Formula; Symmetry; Case; experiment; Method; Remark; net magnetic moment μ [μB per atom]
MnTiVO4; Cm, monoclinic; -; -; HSE06; -; 0.40
Fe10Si; C2/m, monoclinic; antiferromagnetic order between adjacent (010) planes; -; GGA-PBEsol; -; 0.00
CaMgCo2Si2; P-3m1; -; -; LDA; -; 0.00
TaNbVWTe8; Cm, monoclinic; (100) biaxial strain, ε_∥ = +4.5%, ε_⊥ = 0; -; LDA; -; 0.13
U2Co3Si; P6_3/mmc, hexagonal; -; -; HSEsol; -; 0.33
Hf2Co6B; Fm-3m, cubic; -; -; r²SCAN; -; 0.32
Sr2CrTaO6; P4/mcc; -; -; HSE06; not the ground state; 0.30
C15 UAl2; -; -; -; WC; -; 0.74
HfTiVTe6; P3m1, trigonal; -; -; LDA; -; 0.13
ScCr2Ge2; I4/mmm, tetragonal; -; -; HSE06; -; 0.00
Pd2Ni; I4/mmm, tetragonal; ferromagnetic; -; PBEsol+SOC; -; 0.48
TmTlTe2; R-3m, rhombohedral; -; -; GGA-PBEsol; not the ground state; 0.40
HfCrPt6; P4/mmm, tetragonal; -; -; WC; -; 0.36
InCr4NiSe8; F-43m, cubic; -; -; HSE06; doubtful; 0.78
MnB4; Immm, orthorhombic; -; -; OFR2; -; 0.12
Fe3Ni7; C2/m, monoclinic; -; Fe0.3Ni0.7 (alloy, Fm-3m): saturation moment per atom = 1.26 μB (magnetisation); HSE06; -; 1.54